DFT results

Task: estimate the PET-OMat-S (machine-learned potential) result for Sc$_5$GeS$_4$ (I4/m).
Answer: volume per atom 19 Å³/atom

Q: What does DFT-r2SCAN give for TaP$_2$ (P$\bar{1}$)?
A: The volume per atom is 16 Å³/atom.

Q: What does SCAN+rVV10 give for HfZr$_2$S$_6$ (P$\bar{3}$1m)?
A: The volume per atom is 23 Å³/atom.

Q: What does HSE12+SOC give for CaPt$_3$Ga$_2$ (P6/mmm)?
A: The volume per atom is 18 Å³/atom.

Task: estimate the DFT-r2SCAN result for Mg$_4$SnTe$_4$Se (Cm).
Answer: volume per atom 34 Å³/atom

Q: What does DFT-PBEsol give for Zr2ScIr6Co3 (C2/m)?
A: The volume per atom is 14 Å³/atom.

Task: estimate the DFT-HSE06 result for Ag$_4$Pd$_2$InSb (Immm).
Answer: volume per atom 18 Å³/atom

Task: estimate the DFT-PBEsol result for MnCoNi$_2$ (I4/mmm).
Answer: volume per atom 11 Å³/atom

Task: estimate the DFT-PBEsol result for BaAg$_2$SiSe$_2$Te$_2$ (Fmm2).
Answer: volume per atom 28 Å³/atom

Task: estimate the DFT-r2SCAN result for NaCrSe2 (R3m).
Answer: volume per atom 21 Å³/atom
In experiments on NaCrSe2 (R-3m), the volume is 20.50 Å³/atom (300 K, diffraction).

Q: What does DFT-HSE06 give for V$_3$Ag$_2$ (Fmmm)?
A: The volume per atom is 15 Å³/atom.

Q: What does r2SCAN+rVV10 give for La$_6$NO$_5$ (C2/m)?
A: The volume per atom is 17 Å³/atom.